First-principles data

- wurtzite AlP(11-20) surface (space group P6_3mc), thickness t = 15.5 Å: GGA-PBE ionization energy 5.7 eV
- Ge4SSe2Te (space group R3m), neutral Ge vacancy (V_{Ge}) (site 4 of 4), relative to the pure elements, supercell of 32 atoms: optB88-vdW (remark: doubtful: it includes the strain energy of another functional's geometry) formation energy 0.8 eV
- AuCuIn2(10-10) surface (space group P-3m1), thickness t = 14.6 Å: GGA-PBEsol mean distance to the nearest neighbour 2.620 Å, distance between the film's outermost nuclei 12.77 Å, shortest distance between two atoms 2.557 Å
- CeFeSi(100) surface (space group P4/nmm), thickness t = 6.1 Å: PET-OMat-S (machine-learned potential) surface energy 1.3 J/m²
- Zr2IrAuSn2(11-20) surface (space group R3m), thickness t = 4.5 Å: HSE06@PBE (remark: doubtful: the step to a band edge, which was taken from another method's bands, may not hold here) calculated band gap 0.5 eV
- Ta2Mo3(010) surface (space group Fmmm), thickness t = 4.6 Å: MACE-MPA-0 (machine-learned potential) surface energy 2.5 J/m²
- Mg2ZnCl6, Br substituting for Cl (next to 1 Mg and 2 Zn) in a sheet, 1 in 18: GGA-PBE substitution energy 0.4 eV
- CuTiO2 (space group R-3m), (11-20) surface, 5.8 Å film: GGA-PBEsol density of states within about 0.2 eV of the Fermi level 0.629 states/eV per atom
- NaCl-type YAs: SCAN density of states within about 0.4 eV of the Fermi level 0.094 states/eV per atom
- Al4AsPSb2 (space group P-42m): GGA-PBEsol hole mass (harmonic mean over directions) 0.212 m_e, energy of mixing from Al2AsSb and Al2PSb in the P-4m2 structure 0.983 meV/atom
- GaAl3SbAs3 (space group Amm2): r²SCAN+D3(BJ) (remark: doubtful: it includes the strain energy of another functional's geometry) formation energy -0.4 eV per atom
- Mg2H2O3 (space group P-3m1), substitutional F on the O site (F_{O}) (6-fold site), 1-in-12 replacement: r²SCAN+D3(BJ) (remark: doubtful) net spin moment of the cell 0.124 μB, largest spin moment on one atom 0.003 μB
- TiZr3SSe7 (space group P3m1), As substituting for Se (site 5 of 7), 1 in 21: GFN1-xTB (tight binding) density of states within about 0.4 eV of the Fermi level 0.699 states/eV per atom
- BeAlGaO4 (space group P21/m): MACE-MPA-0 (machine-learned potential) volume 11 Å³ per atom
- WGe2 (space group I4/mmm), (110) surface, 11.7 Å film: GGA-PBE density of states within about 0.2 eV of the Fermi level 0.610 states/eV per atom
- NbMoS4 (space group Cm): LDA density of states within about 0.2 eV of the Fermi level 0.537 states/eV per atom
- B20 PtAl (space group P2_13): GGA-PBE lattice constant a 4.916 Å; vs measured: a = 4.863 Å (FeSi type, powder XRD with LaB6 standard)
- PbSi11 (space group P3m1), substitutional As on the Si site (As_{Si}) (site 5 of 11), 1-in-44 replacement: GGA-PBEsol density of states within about 0.4 eV of the Fermi level 0.150 states/eV per atom
- rutile GeO2(100) surface, thickness t = 4.4 Å: PBE+D3(BJ) electron affinity 5.9 eV
- Ni2GeSi (space group Pmc2_1): GGA-PBE density of states within about 0.4 eV of the Fermi level 0.290 states/eV per atom
- HfSnO4, (010) thin film, t_film ≈ 7 Å, surface ∥ parent {100}_tet, S replacing the outermost O: HSE06@PBE calculated band gap 2.2 eV
- L12 Fe3Pt: r²SCAN magnetic moment 2.4 μB per atom; vs measured: saturation moment per atom = 2.24 μB (Cu3Au type, 0 K, ordered state)
- GaAlInP3 (space group P3m1), substitutional Hg on the Al site (Hg_{Al}), 1-in-4 replacement: GGA-PBEsol substitution energy 2.0 eV
- HfC, (110) film, about 14 Å thick: LDA lattice constant a 3.236 Å, lattice constant b 4.577 Å, mean distance to the nearest neighbour 2.237 Å, height between the outermost atoms 12.83 Å
- Heusler ScCu2In(110) surface (space group Fm-3m), thickness t = 6.7 Å: GGA-PBEsol work function 4.2 eV
- Ta3NbC4 (space group Cmmm), substitutional Pb on the Ta site (Pb_{Ta}) (site 2 of 2), 1-in-12 replacement: PET-OMAD-S (machine-learned potential) substitution energy 7.4 eV
- Pt4GeSi(100) surface (space group C2/m), thickness t = 6.6 Å: GGA-PBEsol (remark: doubtful) density of states within about 0.2 eV of the Fermi level 0.217 states/eV per atom
- TiCu (space group Amm2): SevenNet-0 (machine-learned potential) bulk modulus 107 GPa
- CsMnI3 (space group P6_3/mmc), substitutional Sr on the Cs site (Sr_{Cs}), 1-in-6 replacement: GGA-PBE calculated widest gap near the Fermi level 1.773 eV, calculated gap between filled and empty levels 0.000 eV
- Sb8S6TeSe5 (space group Pm): r²SCAN+D3(BJ) electron effective mass 0.28 electron masses
- Al3As2Sb (space group I-4m2): r²SCAN hole mass (harmonic mean over directions) 0.244 m_e
- WMoTe4 (space group Pmn2_1), atomically thin sheet, thickness 1 layer: PBE+D3(BJ) density of states within about 0.2 eV of the Fermi level 0.194 states/eV per atom